Computed values

AM05 run on In4P3Sb (R3m, #160) finished: computed energy gap = 0.00 eV
DFT (PBEsol) run on TlInTe2 (I-4m2) finished: computed energy gap = 0.22 eV [expt.: TlInTe2 (I4/mcm): band gap = 0.86 eV (indirect)]
r2SCAN meta-GGA run on Cd4Se3S (Amm2, #38) finished: computed energy gap = 1.25 eV
HSE06 hybrid DFT run on HfTiZn2 (P4mm, #99), in the unit cell of HfTiAg2 finished: computed energy gap = 0.00 eV
PBEsol+DMFT run on Zr3V3C5N (P4/mmm, #123) finished: computed energy gap = 0.00 eV
r2SCAN+D3(BJ) run on MoSSe (Cm) finished: computed energy gap = 0.98 eV [expt.: MoSSe (P3m1): band gap = 1.96 eV (film, 1 layer, 13 K, scanning tunnelling spectroscopy)]
PBE0-1/3 run on CaMgAsBr (P4/nmm, #129) finished: computed energy gap = 3.06 eV
r2SCAN meta-GGA run on TiTaCo2Si2 (Amm2, #38) finished: computed energy gap = 0.00 eV
DFT (PBEsol) run on Li2MgCdSb2 (P-4m2, #115) finished: computed energy gap = 0.91 eV
r2SCAN meta-GGA run on GaAl3N4 (C2/m), -3% biaxial strain in the (001) plane, other dimensions held finished: computed energy gap = 4.18 eV [expt.: Al0.75Ga0.25N (alloy, wurtzite, P63mc): band gap = 5.25 eV (film, 300 K, deep-UV photoluminescence)]
optB88-vdW run on LuBiO2I2 (P4mm, #99) finished: computed energy gap = 1.80 eV
HSE06 hybrid DFT run on Li3YAs2 (P-3m1, #164) finished: computed energy gap = 0.64 eV
HISS run on Sr2N2Cl (C2/c, #15), -3% biaxial strain in (001), no Poisson relaxation finished: computed energy gap = 0.00 eV
HSE06 hybrid DFT run on MnAlTe (F-43m), on the lattice of MnRhTe finished: computed energy gap = 0.00 eV
r2SCAN+D3(BJ)-ATM run on Hf2ZrTe5Se (Cm, #8) finished: computed energy gap = 0.00 eV
HSE06 hybrid DFT run on 2H-molybdenum(IV) telluride, [0001] axis strained by -1.5%, remaining dimensions unchanged finished: computed energy gap = 1.11 eV [expt.: unstrained MoTe2 (2H, P63/mmc): band gap = 0.88 eV (300 K, infrared measurement at ambient conditions)]
DFT (PBEsol) run on Zr3Rh6Fe2Co (C2/m) (remark: not the ground state) finished: computed energy gap = 0.00 eV
WC run on CsNaBr2 (R-3m, #166), P = 3 GPa finished: computed energy gap = 4.10 eV
DFT (PBEsol) run on cubic calcium metagermanate perovskite finished: computed energy gap = 0.84 eV
SOGGA run on Ti4CuAgAl6 (C2/m, #12) finished: computed energy gap = 0.00 eV
r2SCAN meta-GGA run on NaInGeO4 (I-4, #82) finished: computed energy gap = 3.02 eV
evGW0@r2SCAN run on chalcopyrite zinc germanium diarsenide finished: computed energy gap = 1.21 eV [expt.: band gap = 1.15 eV (chalcopyrite, at Γ)]
WC run on MgRuPdIn (F-43m, #216) finished: computed energy gap = 0.00 eV
WC run on MgCd2S3 (P3m1, #156) finished: computed energy gap = 1.46 eV
r2SCAN meta-GGA run on scheelite-type barium tungsten oxide, (001) biaxial strain, ε = -1% finished: computed energy gap = 5.27 eV
DFT-LDA run on HfSn3S3Se5 (P3m1, #156), +0.5% [11-20] uniaxial strain finished: computed energy gap = 0.35 eV
HSE06 hybrid DFT run on wurtzite InAs (P63mc) finished: computed energy gap = 0.44 eV [expt.: InAs (wurtzite, P63mc): band gap = 0.44 eV (nanostructure, 300 K, polarized photocurrent spectroscopy)]
HSE06 hybrid DFT run on HfNb2Ti3N6 (P312, #149), in the unit cell of HfNb2Mo3N6 finished: computed energy gap = 0.00 eV
DFT (PBEsol) run on lonsdaleite germanium, [1-100] axis strained by +3%, remaining dimensions unchanged finished: computed energy gap = 0.00 eV
DFT (PBEsol) run on diruthenium trisilicide (I4/mmm, #139), in the unit cell of Ru2Al3 finished: computed energy gap = 0.00 eV [expt.: unstrained Ru2Si3 (orthorhombic, Pbcn): band gap = 1.04 eV (single crystal)]
HSE06 hybrid DFT run on pyrite-type magnesium dioxide, (001) biaxial strain, ε = -4.5% finished: computed energy gap = 6.59 eV [expt.: MgO2 (Pa-3): optical gap = 4.41 eV (nanostructure, UV-Vis absorption)]
HSE06 hybrid DFT run on Hf2ZrS3Te3 (P3m1, #156) finished: computed energy gap = 0.00 eV